Calculated properties

Q: What does vdW-DF-cx give for iridarsenite (iridium diarsenide) [P2₁/c]?
A: The calculated VBM–CBM gap is 0.8 eV.
In the lab, it shows an optical gap of 1.0 eV (300 K, direct, approximate).

Q: What does optB88-vdW give for PdSe₂ (palladium diselenide) [P2₁/c]?
A: The calculated VBM–CBM gap is 0.0 eV.
When PdSe2 (distorted pyrite-type orthorhombic, Pbca) is measured, the band gap is 0.4 eV.

Q: What does B1WC give for Be₄ZnSe₅ [R3m]?
A: The calculated VBM–CBM gap is 3.1 eV.

Q: What does vdW-DF give for Zn₃TiRh₄ [P4/mmm]?
A: The calculated VBM–CBM gap is 0.0 eV.

Task: estimate the DFT (PBEsol) result for orthorhombic gallium(III) selenide.
Answer: calculated VBM–CBM gap 0.5 eV
Experimentally, Ga2Se3 (β, Cc) has a band gap of 2.04 eV (77 K, indirect, electroabsorption).

Task: estimate the r2SCAN meta-GGA result for MgPbCdZnTe₄ [P2/m] (remark: doubtful: the gap is so narrow that the bands may be crossed or inverted).
Answer: calculated VBM–CBM gap 0.1 eV

Task: estimate the HSE06 hybrid DFT result for RaP₂O₆ [P3̄1m].
Answer: calculated VBM–CBM gap 6.0 eV

Q: What does MS-PBEl give for ZnTiF₆ (zinc hexafluorotitanate) [Fm3̄m] (+3% equibiaxial strain in (001))?
A: The calculated VBM–CBM gap is 4.7 eV.

Task: estimate the HSE06 hybrid DFT result for SrLuAgSe3 [Cmcm] (on the lattice of SrLaAgSe3).
Answer: calculated VBM–CBM gap 2.4 eV

Task: estimate the QSGW result for SrAl2S4 [I422] (-0.8% biaxial strain in the (110) plane).
Answer: calculated VBM–CBM gap 6.0 eV

Task: estimate the HSE06 hybrid DFT result for InGa₅Sb₆ [P3m1] (-3% biaxial (101̄0) strain at constant perpendicular cell length).
Answer: calculated VBM–CBM gap 0.3 eV

Task: estimate the HSEsol result for CuIrNi₂Al₄ [Pmm2].
Answer: calculated VBM–CBM gap 0.0 eV

Q: What does DFT (PBEsol) give for BaMgAl₃ [I4̄m2] (uniaxial [100] strain of +1%)?
A: The calculated VBM–CBM gap is 0.0 eV.

Task: estimate the HSE06 hybrid DFT result for In4AlGaN6 [Pm].
Answer: calculated VBM–CBM gap 1.3 eV

Q: What does RS-DDH give for powellite (calcium molybdate)?
A: The calculated VBM–CBM gap is 5.8 eV.
As measured, CaMoO4 (I41/a) has a band gap of 4.5 eV (tetragonal scheelite, single crystal, optical absorption).

Q: What does evGW0@r2SCAN give for Bi₃SbSi₂O₁₀ [P1]?
A: The calculated VBM–CBM gap is 4.0 eV.

Q: What does DD-r2SCANH give for BaBiO2I [Cmcm]?
A: The calculated VBM–CBM gap is 4.9 eV.

Q: What does HSE06 hybrid DFT give for Sr₂Ni₃P₄ [P4̄m2]?
A: The calculated VBM–CBM gap is 0.0 eV.

Task: estimate the optPBE-vdW result for InSnO₃ [P3̄1m].
Answer: calculated VBM–CBM gap 0.7 eV

Q: What does HSE06 hybrid DFT give for In₂Al₂PAs₃ [P3m1]?
A: The calculated VBM–CBM gap is 1.3 eV.

Task: estimate the DFT-LDA result for Ti3Ru2Ga [P4/mmm].
Answer: calculated VBM–CBM gap 0.0 eV

Task: estimate the vdW-DF2 result for CoTeI [Pmmn].
Answer: calculated VBM–CBM gap 0.0 eV

Task: estimate the r2SCAN+SOC result for ScCdAg₂ [P4mm].
Answer: calculated VBM–CBM gap 0.0 eV

Task: estimate the r2SCAN meta-GGA result for Fe₃Co₄Ga [P4/mmm].
Answer: calculated VBM–CBM gap 0.0 eV